Relaxed structures from a DFT study of Ni on Mo's site in MoTe2 (P63/mmc)

They can include metastable forms and reference structures, such as a clean host or a free molecule. Learned potentials proposed many of the starting structures, and made any amorphous part.

A periodic cell (Mo17NiTe36, charge -1, net moment 3 μB), relaxed in HSE06:
54
Lattice="10.6266 0 0 5.3133 9.2029 0 0 0 14.1809" pbc="T T T"
Te 5.311 0.971 1.635
Te 8.938 7.202 1.619
Te 12.352 7.178 1.642
Te 3.536 4.089 1.81
Te 7.134 4.09 1.835
Te 5.334 7.199 1.839
Te 1.76 1.032 1.94
Te 10.623 4.075 1.935
Te 8.895 1.05 1.956
Mo 3.731 1.987 3.544
Mo 6.874 1.951 3.544
Ni 10.672 2.075 3.544
Mo 5.316 5.109 3.544
Mo 12.435 5.296 3.545
Mo 8.853 5.369 3.545
Mo 7.309 8.043 3.544
Mo 13.982 8.047 3.545
Mo 10.638 8.193 3.545
Te 1.76 1.032 5.149
Te 8.895 1.05 5.133
Te 10.623 4.076 5.154
Te 3.536 4.089 5.279
Te 7.134 4.089 5.252
Te 5.335 7.198 5.251
Te 12.352 7.179 5.449
Te 5.31 0.971 5.452
Te 8.937 7.202 5.47
Te 3.551 2.054 8.862
Te 7.099 2.055 8.862
Te 10.638 2.051 8.863
Te 5.324 5.118 8.86
Te 8.866 5.116 8.862
Te 12.41 5.116 8.861
Te 7.092 8.188 8.862
Te 10.64 8.19 8.874
Te 14.184 8.189 8.861
Mo 1.786 1.034 10.636
Mo 5.329 1.043 10.637
Mo 8.873 1.034 10.635
Mo 3.557 4.101 10.635
Mo 7.099 4.101 10.636
Mo 10.642 4.1 10.635
Mo 5.329 7.167 10.634
Mo 8.866 7.165 10.635
Mo 12.421 7.164 10.634
Te 3.551 2.054 12.41
Te 7.1 2.054 12.41
Te 10.638 2.052 12.407
Te 5.324 5.119 12.411
Te 8.866 5.116 12.408
Te 12.409 5.115 12.409
Te 7.092 8.187 12.408
Te 10.641 8.187 12.396
Te 14.184 8.188 12.408

A periodic cell (Mo17NiTe36, charge +1, net moment 3 μB), relaxed in HSE06 with forces of up to 0.11 eV/Å left:
54
Lattice="10.6266 0 0 5.3133 9.2029 0 0 0 14.1809" pbc="T T T"
Te 5.325 1 1.698
Te 8.908 7.189 1.702
Te 12.38 7.181 1.699
Te 3.547 4.094 1.797
Te 7.098 4.105 1.771
Te 5.331 7.159 1.768
Te 1.743 1.028 1.898
Te 8.927 1.061 1.944
Te 10.62 4.069 1.89
Mo 3.653 2.011 3.544
Mo 6.961 2.053 3.545
Ni 10.69 2.092 3.545
Mo 5.337 5.127 3.545
Mo 8.822 5.235 3.545
Mo 12.42 5.226 3.545
Mo 7.168 8.083 3.545
Mo 14.118 8.064 3.545
Mo 10.65 8.198 3.545
Te 8.927 1.06 5.146
Te 1.744 1.028 5.192
Te 10.62 4.068 5.199
Te 3.547 4.092 5.293
Te 7.099 4.103 5.318
Te 5.332 7.158 5.322
Te 5.325 0.999 5.391
Te 8.908 7.188 5.388
Te 12.381 7.181 5.391
Te 3.55 2.051 8.863
Te 7.098 2.052 8.863
Te 10.637 2.05 8.865
Te 5.323 5.118 8.868
Te 8.868 5.118 8.863
Te 12.408 5.117 8.862
Te 7.095 8.189 8.864
Te 10.64 8.188 8.873
Te 14.182 8.189 8.863
Mo 1.785 1.034 10.636
Mo 5.328 1.04 10.635
Mo 8.872 1.033 10.635
Mo 3.554 4.099 10.635
Mo 7.102 4.1 10.635
Mo 10.642 4.099 10.634
Mo 5.329 7.17 10.635
Mo 8.868 7.166 10.635
Mo 12.418 7.165 10.635
Te 3.551 2.052 12.407
Te 7.099 2.052 12.407
Te 10.637 2.052 12.405
Te 5.323 5.118 12.402
Te 8.869 5.117 12.405
Te 12.407 5.116 12.407
Te 7.095 8.188 12.406
Te 10.64 8.188 12.396
Te 14.181 8.188 12.406

A periodic cell (Mo17NiTe36, charge +2), relaxed in DD-RSH-CAM with forces of up to 0.19 eV/Å left:
54
Lattice="10.6266 0 0 5.3133 9.2029 0 0 0 14.1809" pbc="T T T"
Te 8.901 7.189 1.616
Te 5.325 0.98 1.663
Te 5.313 7.154 1.747
Te 12.363 7.198 1.662
Te 3.511 4.076 1.803
Te 7.084 4.091 1.752
Te 1.772 0.962 1.902
Te 10.577 4.133 1.9
Te 8.934 1.063 1.965
Mo 3.698 1.97 3.541
Mo 6.926 2.051 3.541
Ni 10.791 2.149 3.542
Mo 5.338 5.128 3.542
Mo 8.708 5.333 3.542
Mo 12.416 5.297 3.542
Mo 7.193 7.946 3.541
Mo 14.103 8.03 3.542
Mo 10.62 8.18 3.542
Te 8.934 1.063 5.118
Te 1.773 0.961 5.182
Te 10.577 4.133 5.182
Te 3.511 4.075 5.28
Te 7.085 4.088 5.33
Te 5.314 7.152 5.336
Te 5.325 0.979 5.42
Te 12.364 7.197 5.423
Te 8.901 7.188 5.467
Te 3.535 2.043 8.856
Te 7.083 2.045 8.857
Te 10.623 2.043 8.857
Te 5.306 5.107 8.859
Te 8.85 5.107 8.86
Te 12.395 5.107 8.856
Te 7.077 8.179 8.86
Te 10.626 8.183 8.873
Te 14.167 8.18 8.857
Mo 1.77 1.027 10.633
Mo 5.314 1.035 10.633
Mo 8.86 1.026 10.633
Mo 3.54 4.091 10.633
Mo 7.083 4.091 10.634
Mo 10.628 4.09 10.631
Mo 5.312 7.158 10.631
Mo 8.851 7.157 10.632
Mo 12.407 7.155 10.632
Te 3.536 2.045 12.409
Te 7.084 2.043 12.408
Te 10.623 2.043 12.408
Te 5.306 5.108 12.406
Te 8.852 5.107 12.405
Te 12.393 5.107 12.409
Te 7.077 8.178 12.405
Te 10.628 8.179 12.392
Te 14.168 8.179 12.407

A periodic cell (Mo17NiTe36, charge +1, net moment 1 μB), relaxed in DD-RSH-CAM with forces of up to 0.30 eV/Å left:
54
Lattice="10.6266 0 0 5.3133 9.2029 0 0 0 14.1809" pbc="T T T"
Te 5.33 0.98 1.63
Te 12.369 7.202 1.629
Te 8.924 7.194 1.671
Te 1.812 0.976 1.85
Te 3.512 4.077 1.792
Te 7.097 4.096 1.778
Te 10.65 4.164 1.844
Te 5.317 7.165 1.771
Te 8.802 1.014 1.861
Mo 3.732 1.975 3.529
Mo 6.905 2.01 3.527
Mo 5.302 5.109 3.531
Mo 8.812 5.28 3.536
Mo 12.443 5.322 3.536
Mo 14.051 8.034 3.532
Mo 7.19 8.059 3.531
Mo 10.673 8.207 3.534
Ni 10.633 2.059 3.586
Te 1.844 1.001 5.239
Te 8.817 0.975 5.221
Te 10.615 4.181 5.236
Te 3.517 4.073 5.273
Te 7.095 4.09 5.284
Te 5.319 7.161 5.291
Te 5.338 0.981 5.434
Te 8.916 7.208 5.393
Te 12.371 7.2 5.44
Te 3.552 2.054 8.853
Te 7.098 2.055 8.853
Te 10.638 2.051 8.852
Te 5.326 5.119 8.852
Te 8.867 5.119 8.852
Te 12.411 5.117 8.852
Te 7.095 8.188 8.853
Te 10.64 8.191 8.867
Te 14.185 8.189 8.852
Mo 1.786 1.034 10.629
Mo 5.33 1.044 10.63
Mo 8.872 1.034 10.628
Mo 3.558 4.101 10.628
Mo 7.1 4.102 10.629
Mo 10.642 4.101 10.627
Mo 5.33 7.168 10.628
Mo 8.867 7.166 10.629
Mo 12.422 7.165 10.627
Te 3.551 2.055 12.405
Te 7.1 2.055 12.406
Te 10.637 2.052 12.403
Te 5.325 5.119 12.404
Te 8.868 5.117 12.404
Te 12.41 5.116 12.403
Te 7.095 8.188 12.405
Te 10.642 8.188 12.39
Te 14.184 8.188 12.403

A periodic cell (Mo17NiTe36, net moment 2 μB), relaxed in DD-RSH-CAM with forces of up to 0.15 eV/Å left:
54
Lattice="10.6266 0 0 5.3133 9.2029 0 0 0 14.1809" pbc="T T T"
Te 5.334 0.969 1.627
Te 12.357 7.216 1.629
Te 8.906 7.185 1.675
Te 7.099 4.078 1.788
Te 10.642 4.156 1.849
Te 5.311 7.167 1.773
Te 1.812 0.977 1.85
Te 8.809 1.017 1.863
Te 3.505 4.072 1.859
Mo 3.749 1.901 3.542
Mo 6.908 1.996 3.548
Ni 10.63 2.051 3.537
Mo 5.352 5.137 3.542
Mo 8.809 5.289 3.544
Mo 12.373 5.369 3.542
Mo 14.055 8.045 3.536
Mo 7.198 8.051 3.54
Mo 10.651 8.204 3.542
Te 1.831 1.01 5.23
Te 8.831 0.982 5.219
Te 3.506 4.071 5.225
Te 10.606 4.154 5.235
Te 7.099 4.08 5.301
Te 5.309 7.168 5.306
Te 8.899 7.198 5.409
Te 5.337 0.965 5.459
Te 12.358 7.211 5.452
Te 3.538 2.047 8.856
Te 7.087 2.047 8.858
Te 10.627 2.044 8.856
Te 5.311 5.11 8.853
Te 8.854 5.109 8.857
Te 12.398 5.109 8.855
Te 7.08 8.181 8.858
Te 10.625 8.182 8.869
Te 14.172 8.181 8.857
Mo 1.774 1.027 10.633
Mo 5.316 1.034 10.634
Mo 8.862 1.027 10.632
Mo 3.545 4.094 10.633
Mo 7.086 4.095 10.633
Mo 10.63 4.093 10.631
Mo 5.317 7.158 10.632
Mo 8.854 7.158 10.632
Mo 12.407 7.157 10.631
Te 3.538 2.047 12.41
Te 7.088 2.047 12.408
Te 10.626 2.045 12.408
Te 5.311 5.111 12.412
Te 8.854 5.109 12.408
Te 12.397 5.109 12.409
Te 7.08 8.18 12.408
Te 10.626 8.179 12.396
Te 14.172 8.181 12.406

A periodic cell (Mo17NiTe36, charge -1, net moment 1 μB), relaxed in DD-RSH-CAM with forces of up to 0.35 eV/Å left:
54
Lattice="10.6266 0 0 5.3133 9.2029 0 0 0 14.1809" pbc="T T T"
Te 5.338 0.974 1.618
Te 12.361 7.214 1.626
Te 8.933 7.201 1.665
Te 1.835 0.979 1.844
Te 3.496 4.067 1.85
Te 7.113 4.093 1.822
Te 10.649 4.168 1.837
Te 5.33 7.17 1.812
Te 8.833 1.022 1.877
Ni 10.657 2.07 3.498
Mo 5.312 5.112 3.548
Mo 8.86 5.314 3.546
Mo 12.383 5.356 3.549
Mo 14.008 8.043 3.545
Mo 7.251 8.071 3.547
Mo 10.667 8.217 3.549
Mo 3.754 1.917 3.552
Mo 6.883 1.96 3.553
Te 1.843 1.007 5.236
Te 8.858 1.003 5.207
Te 3.496 4.069 5.25
Te 10.622 4.161 5.246
Te 7.115 4.094 5.275
Te 5.329 7.172 5.282
Te 8.93 7.208 5.431
Te 5.345 0.97 5.48
Te 12.364 7.214 5.468
Te 3.551 2.054 8.857
Te 7.101 2.055 8.857
Te 10.639 2.052 8.857
Te 5.323 5.117 8.851
Te 8.865 5.117 8.856
Te 12.41 5.117 8.856
Te 7.092 8.187 8.857
Te 10.638 8.189 8.871
Te 14.187 8.19 8.856
Mo 1.786 1.032 10.635
Mo 5.33 1.042 10.636
Mo 8.873 1.034 10.634
Mo 3.558 4.101 10.635
Mo 7.097 4.102 10.635
Mo 10.642 4.102 10.634
Mo 5.329 7.163 10.635
Mo 8.865 7.165 10.635
Mo 12.421 7.165 10.634
Te 3.551 2.054 12.413
Te 7.102 2.055 12.414
Te 10.639 2.053 12.412
Te 5.323 5.118 12.419
Te 8.865 5.116 12.413
Te 12.41 5.117 12.413
Te 7.092 8.186 12.413
Te 10.639 8.186 12.399
Te 14.186 8.189 12.412

A periodic cell (Mo17NiTe36, charge -3, net moment 3 μB), relaxed in DD-RSH-CAM with forces of up to 0.16 eV/Å left:
54
Lattice="10.6266 0 0 5.3133 9.2029 0 0 0 14.1809" pbc="T T T"
Te 1.938 0.93 1.626
Te 5.302 0.949 1.631
Te 8.697 0.934 1.651
Te 8.91 7.137 1.716
Te 12.351 7.118 1.724
Te 5.311 7.14 1.776
Te 3.474 4.076 1.859
Te 7.163 4.083 1.871
Te 10.611 3.937 2.056
Ni 10.64 1.473 3.301
Mo 3.705 1.925 3.526
Mo 6.896 1.911 3.522
Mo 7.163 8.134 3.5
Mo 14.076 8.112 3.513
Mo 5.314 5.1 3.553
Mo 12.378 5.265 3.64
Mo 10.633 8.2 3.56
Mo 8.883 5.308 3.651
Te 1.775 1.071 5.228
Te 8.844 1.077 5.224
Te 3.529 4.046 5.292
Te 7.103 4.045 5.281
Te 5.317 7.186 5.268
Te 5.307 0.982 5.439
Te 12.406 7.248 5.415
Te 8.848 7.286 5.42
Te 10.607 4.28 5.492
Te 8.851 5.111 8.838
Te 12.396 5.108 8.838
Te 3.537 2.041 8.856
Te 7.086 2.039 8.855
Te 10.625 2.038 8.865
Te 5.31 5.112 8.857
Te 7.078 8.182 8.854
Te 10.624 8.176 8.866
Te 14.17 8.182 8.852
Mo 1.783 1.018 10.643
Mo 5.316 1.029 10.638
Mo 8.849 1.017 10.642
Mo 3.536 4.089 10.635
Mo 7.092 4.09 10.635
Mo 10.626 4.104 10.626
Mo 8.848 7.147 10.633
Mo 12.409 7.147 10.632
Mo 5.314 7.162 10.636
Te 3.543 2.046 12.421
Te 7.083 2.043 12.422
Te 10.625 2.047 12.411
Te 5.311 5.107 12.411
Te 8.858 5.103 12.42
Te 12.389 5.103 12.419
Te 7.085 8.171 12.422
Te 10.625 8.168 12.403
Te 14.164 8.172 12.422

A periodic cell (Mo17NiTe36, charge -4), relaxed in DD-RSH-CAM:
54
Lattice="10.6266 0 0 5.3133 9.2029 0 0 0 14.1809" pbc="T T T"
Te 5.308 0.985 1.687
Te 10.656 4.206 1.722
Te 12.41 7.204 1.657
Te 8.816 0.948 1.755
Te 7.106 4.09 1.759
Te 5.393 7.134 1.794
Te 8.88 7.242 1.791
Te 3.511 4.013 1.88
Te 1.641 1.097 2.074
Ni 9.995 2.434 3.376
Mo 6.98 1.999 3.509
Mo 5.358 5.093 3.55
Mo 8.881 5.193 3.5
Mo 12.386 5.316 3.524
Mo 14.155 8.011 3.526
Mo 3.705 1.872 3.607
Mo 7.14 8.113 3.63
Mo 10.725 8.211 3.556
Te 8.977 1.007 5.147
Te 10.682 4.035 5.18
Te 3.501 4.053 5.239
Te 7.148 4.071 5.272
Te 5.338 7.1 5.347
Te 8.951 7.129 5.334
Te 5.421 0.977 5.427
Te 12.433 7.197 5.416
Te 1.918 0.919 5.478
Te 7.089 8.165 8.82
Te 3.553 2.038 8.855
Te 7.104 2.038 8.865
Te 10.645 2.042 8.876
Te 5.317 5.101 8.859
Te 8.859 5.108 8.875
Te 12.413 5.106 8.854
Te 10.638 8.175 8.874
Te 14.186 8.173 8.862
Mo 1.799 0.977 10.629
Mo 5.333 1.03 10.648
Mo 8.872 1.012 10.648
Mo 3.545 4.093 10.65
Mo 7.087 4.085 10.647
Mo 12.424 7.138 10.644
Mo 5.341 7.155 10.646
Mo 8.837 7.169 10.641
Mo 10.653 4.112 10.654
Te 3.542 2.027 12.431
Te 7.103 2.036 12.436
Te 10.654 2.033 12.415
Te 5.319 5.104 12.436
Te 8.854 5.118 12.423
Te 12.416 5.109 12.441
Te 10.635 8.17 12.414
Te 14.186 8.17 12.424
Te 7.094 8.182 12.452

A periodic cell (Mo17NiTe36, charge -4, net moment 4 μB), relaxed in DD-RSH-CAM:
54
Lattice="10.6266 0 0 5.3133 9.2029 0 0 0 14.1809" pbc="T T T"
Te 8.751 0.908 1.647
Te 10.661 4.29 1.648
Te 12.382 7.204 1.635
Te 5.304 0.985 1.711
Te 8.88 7.228 1.746
Te 7.11 4.081 1.786
Te 3.503 4.009 1.885
Te 5.374 7.17 1.857
Te 1.666 1.075 2.04
Ni 10.167 2.329 3.311
Mo 7.024 1.97 3.517
Mo 8.887 5.21 3.51
Mo 12.388 5.34 3.531
Mo 14.038 8.052 3.533
Mo 3.711 1.891 3.642
Mo 5.337 5.079 3.563
Mo 7.237 8.099 3.65
Mo 10.698 8.18 3.564
Te 8.946 0.966 5.234
Te 10.701 4.09 5.243
Te 3.498 4.064 5.276
Te 7.153 4.062 5.271
Te 5.317 7.141 5.311
Te 5.445 0.968 5.434
Te 8.969 7.104 5.403
Te 12.409 7.186 5.448
Te 1.942 0.915 5.481
Te 7.047 8.195 8.788
Te 14.209 8.207 8.82
Te 3.547 2.032 8.859
Te 7.098 2.04 8.866
Te 10.637 2.021 8.857
Te 5.324 5.115 8.876
Te 8.876 5.112 8.89
Te 12.41 5.098 8.868
Te 10.631 8.138 8.926
Mo 1.778 0.98 10.629
Mo 5.321 1.044 10.641
Mo 8.871 1.012 10.646
Mo 10.659 4.029 10.648
Mo 3.557 4.079 10.642
Mo 7.093 4.082 10.642
Mo 5.332 7.201 10.639
Mo 8.708 7.213 10.637
Mo 12.541 7.168 10.638
Te 3.536 2.026 12.416
Te 7.092 2.04 12.422
Te 10.646 2.014 12.428
Te 5.323 5.117 12.405
Te 8.87 5.121 12.395
Te 12.419 5.102 12.413
Te 10.63 8.133 12.351
Te 7.047 8.205 12.481
Te 14.21 8.196 12.456

A periodic cell (Mo17NiTe36, charge -2), relaxed in DD-RSH-CAM with forces of up to 0.12 eV/Å left:
54
Lattice="10.6266 0 0 5.3133 9.2029 0 0 0 14.1809" pbc="T T T"
Te 1.9 0.957 1.711
Te 5.323 0.969 1.723
Te 8.743 0.984 1.737
Te 12.341 7.063 1.739
Te 3.513 4.118 1.799
Te 7.087 4.144 1.777
Te 8.929 7.05 1.767
Te 5.327 7.183 1.785
Te 10.614 3.753 2.172
Ni 10.639 1.311 3.307
Mo 3.646 2.068 3.519
Mo 6.97 2.116 3.521
Mo 5.301 5.129 3.549
Mo 14.048 8.136 3.5
Mo 7.211 8.159 3.49
Mo 8.782 5.13 3.648
Mo 12.419 5.165 3.635
Mo 10.648 8.128 3.56
Te 1.709 1.109 5.135
Te 8.933 1.138 5.119
Te 5.327 7.237 5.244
Te 5.325 0.992 5.34
Te 3.561 4.087 5.335
Te 7.025 4.106 5.365
Te 8.857 7.199 5.367
Te 12.404 7.194 5.392
Te 10.601 4.247 5.531
Te 8.847 5.11 8.841
Te 12.398 5.108 8.843
Te 3.539 2.043 8.859
Te 7.084 2.043 8.862
Te 10.624 2.039 8.856
Te 5.309 5.122 8.853
Te 7.079 8.184 8.862
Te 10.626 8.177 8.857
Te 14.171 8.186 8.858
Mo 1.774 1.029 10.642
Mo 5.315 1.024 10.636
Mo 8.86 1.026 10.642
Mo 3.545 4.095 10.634
Mo 7.083 4.099 10.636
Mo 10.625 4.094 10.621
Mo 8.857 7.15 10.631
Mo 5.314 7.164 10.639
Mo 12.405 7.154 10.63
Te 3.546 2.049 12.414
Te 7.08 2.048 12.413
Te 10.625 2.049 12.416
Te 5.308 5.114 12.415
Te 8.858 5.102 12.411
Te 12.387 5.104 12.407
Te 7.088 8.175 12.414
Te 10.626 8.17 12.406
Te 14.162 8.178 12.418

A periodic cell (Mo17NiTe36, charge -2), relaxed in DD-RSH-CAM with forces of up to 0.16 eV/Å left:
54
Lattice="10.6266 0 0 5.3133 9.2029 0 0 0 14.1809" pbc="T T T"
Te 1.986 0.891 1.622
Te 5.34 0.939 1.654
Te 8.701 0.966 1.699
Te 8.93 7.094 1.713
Te 12.344 7.115 1.711
Te 7.091 4.104 1.825
Te 5.305 7.169 1.794
Te 3.469 4.08 1.859
Te 10.607 3.936 2.061
Ni 10.684 1.451 3.296
Mo 3.709 1.925 3.516
Mo 6.929 1.997 3.542
Mo 7.219 8.108 3.499
Mo 14.045 8.151 3.519
Mo 5.301 5.123 3.558
Mo 8.799 5.256 3.627
Mo 12.368 5.286 3.646
Mo 10.649 8.156 3.563
Te 1.807 1.022 5.215
Te 8.876 1.128 5.207
Te 3.516 4.042 5.285
Te 7.047 4.081 5.331
Te 5.317 7.215 5.256
Te 5.318 0.97 5.422
Te 8.868 7.221 5.418
Te 12.401 7.253 5.445
Te 10.579 4.265 5.46
Te 5.305 5.114 8.849
Te 8.848 5.108 8.847
Te 12.397 5.107 8.844
Te 3.536 2.04 8.858
Te 7.084 2.041 8.861
Te 10.627 2.039 8.86
Te 7.077 8.18 8.859
Te 10.621 8.177 8.862
Te 14.172 8.184 8.859
Mo 1.777 1.021 10.643
Mo 5.312 1.024 10.636
Mo 8.86 1.024 10.643
Mo 3.543 4.092 10.634
Mo 7.081 4.096 10.633
Mo 10.626 4.095 10.627
Mo 8.851 7.148 10.634
Mo 5.313 7.156 10.636
Mo 12.403 7.153 10.63
Te 3.545 2.047 12.417
Te 7.081 2.047 12.411
Te 10.628 2.048 12.417
Te 5.307 5.108 12.418
Te 8.854 5.1 12.415
Te 12.391 5.105 12.412
Te 7.083 8.168 12.416
Te 10.624 8.168 12.405
Te 14.165 8.174 12.415

A periodic cell (Mo17NiTe36, charge -2, net moment 4 μB), relaxed in DD-RSH-CAM with forces of up to 0.34 eV/Å left:
54
Lattice="10.6266 0 0 5.3133 9.2029 0 0 0 14.1809" pbc="T T T"
Te 5.308 0.97 1.634
Te 8.922 7.195 1.635
Te 12.358 7.181 1.649
Te 1.809 0.956 1.818
Te 3.501 4.073 1.819
Te 7.125 4.081 1.827
Te 10.605 4.178 1.786
Te 5.321 7.193 1.83
Te 8.833 1.042 1.87
Mo 6.89 1.937 3.536
Mo 3.707 1.953 3.538
Mo 5.305 5.098 3.539
Mo 8.857 5.346 3.541
Mo 12.382 5.28 3.54
Mo 7.292 8.059 3.542
Mo 13.982 8.072 3.542
Mo 10.636 8.197 3.541
Ni 10.666 2.072 3.562
Te 8.85 1 5.218
Te 1.834 0.981 5.275
Te 3.502 4.07 5.259
Te 7.127 4.075 5.251
Te 10.575 4.178 5.296
Te 5.323 7.189 5.252
Te 5.314 0.972 5.445
Te 8.916 7.204 5.446
Te 12.354 7.173 5.433
Te 8.852 5.111 8.85
Te 12.395 5.108 8.848
Te 7.079 8.179 8.849
Te 3.54 2.046 8.851
Te 7.087 2.047 8.853
Te 10.627 2.047 8.857
Te 5.311 5.112 8.851
Te 10.626 8.181 8.868
Te 14.171 8.182 8.852
Mo 1.779 1.023 10.631
Mo 5.316 1.037 10.634
Mo 8.857 1.024 10.632
Mo 3.54 4.091 10.632
Mo 7.087 4.094 10.632
Mo 10.628 4.101 10.634
Mo 5.316 7.16 10.633
Mo 8.848 7.155 10.632
Mo 12.41 7.153 10.632
Te 3.538 2.045 12.416
Te 7.089 2.046 12.413
Te 10.628 2.045 12.408
Te 5.31 5.111 12.415
Te 8.85 5.11 12.416
Te 12.396 5.108 12.415
Te 7.081 8.179 12.414
Te 10.627 8.177 12.397
Te 14.171 8.18 12.412

A periodic cell (Mo17NiTe36, charge -2, net moment 2 μB), relaxed in DD-RSH-CAM with forces of up to 0.12 eV/Å left:
54
Lattice="10.6266 0 0 5.3133 9.2029 0 0 0 14.1809" pbc="T T T"
Te 8.92 7.166 1.638
Te 12.339 7.189 1.629
Te 5.323 0.979 1.663
Te 1.82 0.949 1.803
Te 3.493 4.066 1.82
Te 7.084 4.095 1.785
Te 10.599 4.164 1.797
Te 5.32 7.202 1.823
Te 8.87 1.02 1.863
Mo 3.686 1.934 3.536
Mo 6.943 1.987 3.531
Mo 5.303 5.116 3.534
Mo 8.813 5.292 3.535
Mo 12.382 5.328 3.537
Mo 7.295 8.065 3.538
Mo 13.982 8.084 3.531
Mo 10.631 8.175 3.536
Ni 10.717 2.098 3.64
Te 8.858 1.017 5.221
Te 5.316 7.202 5.246
Te 1.845 0.936 5.294
Te 3.496 4.068 5.253
Te 7.084 4.092 5.28
Te 10.604 4.179 5.29
Te 5.329 0.982 5.409
Te 8.925 7.162 5.433
Te 12.346 7.195 5.444
Te 12.395 5.108 8.849
Te 3.539 2.045 8.851
Te 7.085 2.046 8.855
Te 10.627 2.047 8.855
Te 5.308 5.11 8.851
Te 8.85 5.108 8.853
Te 7.079 8.177 8.851
Te 10.622 8.181 8.867
Te 14.171 8.182 8.853
Mo 1.778 1.022 10.631
Mo 5.315 1.034 10.634
Mo 8.859 1.026 10.632
Mo 3.541 4.091 10.632
Mo 7.083 4.094 10.633
Mo 10.628 4.099 10.634
Mo 5.315 7.158 10.633
Mo 8.848 7.155 10.634
Mo 12.407 7.155 10.631
Te 3.537 2.044 12.416
Te 7.088 2.045 12.413
Te 10.628 2.045 12.409
Te 5.307 5.111 12.416
Te 8.85 5.107 12.416
Te 12.396 5.109 12.415
Te 7.079 8.18 12.414
Te 10.625 8.178 12.399
Te 14.17 8.181 12.411

A periodic cell (Mo17NiTe36), relaxed in DD-RSH-CAM with forces of up to 0.19 eV/Å left:
54
Lattice="10.6266 0 0 5.3133 9.2029 0 0 0 14.1809" pbc="T T T"
Te 5.366 0.988 1.603
Te 12.388 7.23 1.612
Te 8.936 7.209 1.708
Te 3.462 4.05 1.841
Te 7.087 4.107 1.786
Te 5.326 7.13 1.778
Te 1.774 1.032 1.929
Te 10.642 4.104 1.904
Te 8.915 1.048 1.98
Mo 3.789 1.919 3.544
Mo 6.882 2.033 3.545
Ni 10.685 2.118 3.545
Mo 5.291 5.09 3.545
Mo 8.801 5.246 3.545
Mo 12.403 5.387 3.545
Mo 7.157 8.045 3.545
Mo 14.078 7.999 3.545
Mo 10.706 8.238 3.545
Te 8.913 1.047 5.111
Te 1.774 1.031 5.16
Te 3.461 4.05 5.249
Te 10.642 4.104 5.185
Te 7.088 4.107 5.303
Te 5.326 7.129 5.312
Te 8.937 7.208 5.382
Te 5.363 0.988 5.486
Te 12.389 7.232 5.477
Te 3.55 2.05 8.859
Te 7.102 2.054 8.861
Te 10.639 2.052 8.857
Te 5.32 5.114 8.857
Te 8.864 5.117 8.858
Te 12.407 5.116 8.857
Te 7.093 8.185 8.858
Te 10.637 8.189 8.873
Te 14.187 8.19 8.859
Mo 1.784 1.031 10.635
Mo 5.33 1.042 10.637
Mo 8.877 1.035 10.635
Mo 3.554 4.098 10.635
Mo 7.097 4.102 10.635
Mo 10.64 4.099 10.634
Mo 5.329 7.163 10.634
Mo 8.865 7.165 10.635
Mo 12.421 7.165 10.633
Te 3.549 2.051 12.412
Te 7.103 2.054 12.411
Te 10.639 2.052 12.412
Te 5.319 5.115 12.412
Te 8.865 5.117 12.412
Te 12.407 5.117 12.411
Te 7.093 8.185 12.412
Te 10.639 8.185 12.396
Te 14.186 8.188 12.409

A periodic cell (Mo17NiTe36, net moment 2 μB), relaxed in DD-RSH-CAM with forces of up to 0.23 eV/Å left:
54
Lattice="10.6266 0 0 5.3133 9.2029 0 0 0 14.1809" pbc="T T T"
Te 5.308 0.978 1.645
Te 8.923 7.188 1.638
Te 12.361 7.196 1.647
Te 1.808 0.953 1.83
Te 8.829 1.033 1.85
Te 3.506 4.071 1.826
Te 7.109 4.082 1.817
Te 10.626 4.177 1.824
Te 5.312 7.183 1.817
Mo 3.691 1.934 3.546
Mo 6.918 1.95 3.54
Ni 10.671 2.078 3.518
Mo 5.311 5.112 3.544
Mo 8.846 5.327 3.546
Mo 12.375 5.299 3.543
Mo 7.263 8.064 3.539
Mo 14.004 8.079 3.548
Mo 10.638 8.192 3.544
Te 1.833 0.986 5.248
Te 8.858 0.994 5.231
Te 3.506 4.069 5.262
Te 7.108 4.077 5.27
Te 10.583 4.163 5.251
Te 5.319 7.183 5.271
Te 5.328 0.977 5.44
Te 8.912 7.206 5.45
Te 12.353 7.18 5.443
Te 3.538 2.045 8.854
Te 7.086 2.046 8.856
Te 10.626 2.044 8.857
Te 5.31 5.11 8.852
Te 8.852 5.109 8.856
Te 12.397 5.109 8.854
Te 7.08 8.18 8.857
Te 10.627 8.181 8.868
Te 14.171 8.181 8.855
Mo 1.774 1.026 10.634
Mo 5.316 1.034 10.632
Mo 8.859 1.026 10.632
Mo 3.544 4.093 10.632
Mo 7.084 4.093 10.633
Mo 10.629 4.094 10.631
Mo 5.315 7.158 10.632
Mo 8.853 7.158 10.632
Mo 12.408 7.157 10.632
Te 3.539 2.046 12.41
Te 7.086 2.046 12.41
Te 10.625 2.045 12.408
Te 5.31 5.111 12.413
Te 8.853 5.109 12.407
Te 12.396 5.109 12.41
Te 7.08 8.179 12.408
Te 10.628 8.181 12.396
Te 14.171 8.181 12.408
